Computed values

DFT-LDA run on Cd5STe4 (space group No. 160) finished: volume per atom = 31.6 Å^3/atom
r²SCAN+SOC run on Mo7Ge (space group No. 200) finished: volume per atom = 15.5 Å^3/atom
SevenNet-0 (machine-learned potential) run on Gd5In (space group No. 123) finished: volume per atom = 31.2 Å^3/atom
DFT-LDA run on CsInBr2 (space group No. 166) finished: volume per atom = 38.3 Å^3/atom
PET-OMat-S (machine-learned potential) run on Sr2Mg3O5 (space group No. 71) finished: volume per atom = 13.3 Å^3/atom
r²SCAN run on MgZn3SeS2Te (space group No. 38) finished: volume per atom = 23.3 Å^3/atom
DFT-LDA run on AgBC4N4 (space group No. 215) finished: volume per atom = 17.7 Å^3/atom
r²SCAN+D3(BJ) run on 1T-TaS2 (space group No. 164) finished: volume per atom = 19.3 Å^3/atom [expt.: TaS2 (Fmm2): volume 35.06 Å³/atom (diffraction)]
MACE-MPA-0 (machine-learned potential) run on CaPdAlSi2 (space group No. 119) finished: volume per atom = 17.6 Å^3/atom
SevenNet-0 (machine-learned potential) run on PdNiAgSn (space group No. 119) (remark: doubtful: it relaxed to a cell whose proportions differ from the given one's by over 8%) finished: volume per atom = 16.1 Å^3/atom
rMS-RPBEl run on PdAuNiSn2 (space group P3m1) finished: volume per atom = 18.3 Å^3/atom
HSE run on InAgCu2Sn8 (space group No. 139) finished: volume per atom = 25.3 Å^3/atom
MS-B86bl run on alpha-TeO2 finished: volume per atom = 16.1 Å^3/atom [expt.: volume 14.66 Å³/atom (diffraction)]
HSE run on Zr2Co2Ag (space group No. 12) (remark: doubtful: it relaxed to a cell whose proportions differ from the given one's by over 8%) finished: volume per atom = 17.6 Å^3/atom
rev-vdW-DF2 run on Sn3Si5 (space group No. 160), at 2 GPa finished: volume per atom = 25.3 Å^3/atom
r²SCAN-L run on ZnTi5 (space group No. 187) finished: volume per atom = 16.9 Å^3/atom